[PBEsol] chalcopyrite AgGaSe2 [I-42d, No. 122]: mean atomic volume = 24 Å3/atom [expt.: volume 24.42 Å³/atom (diffraction)]
[PBE] barium telluride BaTe2 [I4/mcm, No. 140], +2% biaxial strain in the (001) plane: mean atomic volume = 41 Å3/atom
[PET-OMAD-S (machine-learned potential)] indium gallium nitride InGaN2 [R3m, No. 160]: mean atomic volume = 13 Å3/atom
[PET-OMat-S (machine-learned potential)] Fe2CoPdNi4 [Pmmm]: mean atomic volume = 12 Å3/atom
[PBEsol] intermetallic NiAg2Al5 [Pmm2, No. 25], +1.2% biaxial strain in the (001) plane: mean atomic volume = 15 Å3/atom
[PBE] anatase O2Ti, at 10 GPa: mean atomic volume = 11 Å3/atom [expt.: O2Ti (I41/amd) at ambient pressure: volume 11.35 Å³/atom (298 K, diffraction)]
[PBE] tungsten molybdenum oxide WMoO6 [P4mm, No. 99], at 6 GPa: mean atomic volume = 14 Å3/atom
[r2SCAN] intermetallic Pt3Ag [Pm-3m, No. 221]: mean atomic volume = 16 Å3/atom [expt.: volume 14.83 Å³/atom (diffraction)]